Computed values

cupric sulfide in No. 131 by hybrid DFT (HSE06) -> volume 18.2 A^3/atom [experimental value: CuS (P63/mmc): volume 17.04 Å³/atom (diffraction)]
In2Ga2AlAs5 in R3m by hybrid DFT (HSE06) -> formation energy from the elements -0.43 eV/atom
Ti6Ga2As in P-62m by DFT-PBEsol (remark: without LO-TO splitting) -> highest Γ-point phonon frequency 330 cm-1
Sr2CaAl3 in P4/mmm, on the lattice of Sr2CaMg3 by HSE12 -> calculated band gap Eg 0.00 eV
LaAgAu2 in No. 139 by r2SCAN+SOC -> formation energy from the elements -0.61 eV/atom
MgCdZn2S4 in No. 121, under uniaxial strain of -0.75% in the [110] direction by DFT (r2SCAN) -> unit-cell edge length a 5.529 Å, c-axis lattice parameter 11.31 Å, theoretical density 3.800 g cm⁻³, mean nearest-neighbor separation 2.382 Å, shortest Zn–neighbor distance in the first coordination shell 2.349 Å, distance from zinc to the furthest atom in its first coordination sphere 2.353 Å
WNbC2 in R3m by DFT-PBEsol -> formation energy from the elements -0.27 eV/atom
Ag3Al5 in Pmm2 by PET-MAD-S 1.6 (machine-learned potential) (remark: without LO-TO splitting) -> highest Γ-point phonon frequency 314 cm-1